Calculated properties

1. rhombohedral Co$_{5}$CrO$_{8}$ (space group R$\bar{3}$m, rhombohedral): PBE+U net magnetic moment 0.00 μB/atom
2. monoclinic Cd$_{2}$InAl$_{3}$O$_{8}$ (space group Cm, monoclinic), +1.5% biaxial strain parallel to (001): GGA-PBEsol longest distance from In to its first shell of neighbours 2.230 Å, strain normal to the (001) plane -1.639 %
3. trigonal PdNiAgIn$_{2}$ (space group P3m1, trigonal), +0.75% biaxial strain parallel to (0001): LDA density of states within about 0.2 eV of the Fermi level 0.514 states/eV per atom
4. Ge (space group Ia-3): GFN1-xTB (tight binding) volume 22.6 Å³/atom; vs observed: Ge (Fd-3m): volume 22.63 Å³/atom (298 K, diffraction)
5. orthorhombic RbFe$_{2}$S$_{3}$ (space group Cmcm, orthorhombic), uniaxial strain ε = +1.6% along [100]: GGA-PBE lattice constant a 9.324 Å, lattice constant b 11.48 Å, lattice constant c 5.169 Å, density 3.523 g/cm³, mean distance to the nearest neighbour 2.364 Å, shortest distance from S to its first shell of neighbours 2.134 Å; vs observed: RbFe2S3 (Cmcm): a = 9.218, b = 11.203, c = 5.443 Å (powder, on the paper's own axes)
6. orthorhombic TaNbO$_{5}$ (space group Pmc2$_{1}$, orthorhombic), uniaxial strain ε = +1.5% along [010]: GGA-PBE lattice constant a 3.612 Å, lattice constant b 5.843 Å, lattice constant c 11.96 Å, density 4.656 g/cm³, mean distance to the nearest neighbour 1.864 Å, shortest distance from Ta to its first shell of neighbours 1.821 Å
7. rhombohedral MgCdZn$_{3}$Te$_{5}$ (space group R3m, rhombohedral): PET-OMat-S (machine-learned potential) bulk modulus 39 GPa
8. rhombohedral KSn$_{4}$P$_{3}$O$_{12}$ (space group R3c, rhombohedral), -1.2% biaxial strain parallel to (0001): GGA-PBE hole mass (harmonic mean over directions) 2.187 m_e, energy relative to the unstrained cell 0.888 meV/atom, mean in-plane stress, positive in tension -0.317 GPa
9. monoclinic Al$_{8}$Te$_{3}$Se$_{3}$S$_{2}$ (space group Pm, monoclinic): r²SCAN+D3(BJ) volume 26.4 Å³/atom
10. monoclinic CoCrTe$_{4}$ (space group P2$_{1}$/c, monoclinic): GGA-PBEsol (remark: doubtful) formation energy -0.17 eV/atom
11. cubic Zn$_{4}$TeO$_{7}$ (space group F$\bar{4}$3m, cubic): LDA formation energy -1.53 eV/atom
12. tetragonal SrCaTi$_{2}$O$_{6}$ (space group I$\bar{4}$2m, tetragonal): GGA-PBEsol (remark: doubtful) mean electron effective mass 0.82 m_e